Computed values

- HfSiO4 (space group P-421m): r2SCANh computed bandgap 4.6 eV; vs observed: HfSiO4 (amorphous): band gap = 6.0 eV
- calcium fluoride (space group P42/mnm): HSEsol computed bandgap 8.9 eV; vs observed: CaF2 (Fm-3m): band gap = 12.0 eV (approximate value)
- Zn6GaAl3O12 (space group Cm), -1% uniaxial strain along [001]: DFT (r2SCAN) computed bandgap 2.0 eV
- Mo4SSe5Te2 (space group P3m1), P3m1 configuration, 4% heteroatomic pairs: PBE0@PBE computed bandgap 1.5 eV
- lithium niobate (space group Cmcm): HSE06@PBE computed bandgap 5.3 eV; vs observed: LiNbO3 (R3c): band gap = 3.76 eV (powder, diffuse reflectance)
- WZ indium phosphide: PBE0 computed bandgap 2.4 eV; vs observed: InP (P63mc): band gap = 1.42 eV (nanostructure, 300 K, photoluminescence)
- MoGeSi (space group I4mm): AM05 computed bandgap 0.0 eV
- 3R-MoSSe (space group R3m): HSE06@PBE computed bandgap 1.1 eV; vs observed: MoSSe (P3m1): optical gap = 1.68 eV (film, 1 layer, photoluminescence)
- HgAlO2 (space group R-3m), external pressure of 8 GPa: DFT (PBEsol) computed bandgap 0.0 eV
- Pb2HfSnO6 (space group P4/mmm), external pressure of 5 GPa: hybrid DFT (HSE06) computed bandgap 3.6 eV
- K3Cl2Br (space group P-3m1): PBE0 computed bandgap 6.6 eV
- TaNbO5 (space group Pmc21), uniaxially strained by -1.5% along [100]: DFT (r2SCAN) computed bandgap 2.3 eV